RbAlBr6 [P1]
functional: r²SCAN
remark: doubtful
hole mass (harmonic mean over directions): 4.309 m_e

3R-tungsten(IV) selenide [R3m]
functional: GFN1-xTB (tight binding)
remark: doubtful: it relaxed to a cell whose proportions differ from the given one's by over 8%
volume: 18.7 Å³ per atom
observed: WSe2 (P63/mmc): volume = 20.26 Å³/atom (diffraction)